PBE run on Ba2 O9 Sr1 Ti3 (P4mm) finished: mh* (harmonic average over directions) = 1.276 m_0
WC run on fcc Pt finished: atomic volume = 15.1 A^3/atom [expt.: volume 15.09 Å³/atom (diffraction)]
PBE+D3 run on ordered Ge0.5Si1.5C3 (Cm), ε_biax = +1.2% in the (010) plane finished: electronic DOS in a window of about ±0.2 eV centered on the Fermi energy = 0.138 states/eV per atom
r2SCAN run on ZrGeO4 (P21/m), at 6 GPa finished: atomic volume = 10.9 A^3/atom [expt.: ZrGeO4 (I41/a) at ambient pressure: volume 10.41 Å³/atom (diffraction)]
PW91 run on ordered Sr0.5Ca0.5O (R-3m), P = 6 GPa finished: lowest zone-center optical phonon frequency (negative if imaginary) = 148.4 cm⁻¹
MACE-MPA-0 (machine-learned potential) run on C1 N2 Nb2 Ta1 (C2/m), P = 12 GPa finished: atomic volume = 10.7 A^3/atom
rev-vdW-DF2 run on Bi2SbTe3 (P-3m1) finished: atomic volume = 33.9 A^3/atom
PBE run on B2 Mn2 Pt5 Sc1 (P4/mbm) finished: atomic volume = 14.3 A^3/atom
CHGNet 0.3.0+D3(BJ) (machine-learned potential) run on Ge3 Hf1 O8 (P2/m) finished: atomic volume = 10.3 A^3/atom
RPBE run on ordered Hf0.5Zr0.25Ti0.25Si (Pm), ε_biax = +1.6% in the (010) plane finished: calculated E_gap = 0.00 eV
r2SCAN run on Nb1 S1 Se1, free-standing 2D crystal, +1% equibiaxial in-plane strain finished: electronic DOS in a window of about ±0.2 eV centered on the Fermi energy = 0.956 states/eV per atom, strain energy per atom = 3.063 meV per atom, average in-plane stress σ2D (+ tensile, − compressive) = 1.343 N/m
PBEsol run on tetragonal SnF2, +2% biaxial strain in (001), no Poisson relaxation finished: nearest-neighbor distance averaged over all atoms = 2.122 angstrom, minimum first-shell distance around Sn = 2.122 angstrom, longest center-to-vertex distance in the Sn coordination polyhedron = 2.337 angstrom
EAM (force field) run on Ni7Au (P4/mmm), -3% biaxial strain in the (001) plane finished: strain energy per atom = 13.76 meV per atom, ⟨σ∥⟩ (tension positive) = -6.753 GPa
PBE+D3(BJ) run on 2H-WSe2, ε_biax = -0.8% in the (0001) plane (remark: without LO-TO splitting) finished: highest optical phonon frequency at Γ = 308 cm⁻¹ [expt.: unstrained WSe2 (P63/mmc): highest zone-centre phonon 310 cm⁻¹ (resonant Raman scattering)]
PBEsol run on Al1 In1 O3, free-standing 2D crystal (remark: doubtful) finished: electron affinity χ = 7.25 eV
PBE run on Cu3TeS3Cl (R3m), -0.5% biaxial strain in the (11-20) plane (remark: doubtful) finished: εs = 13.6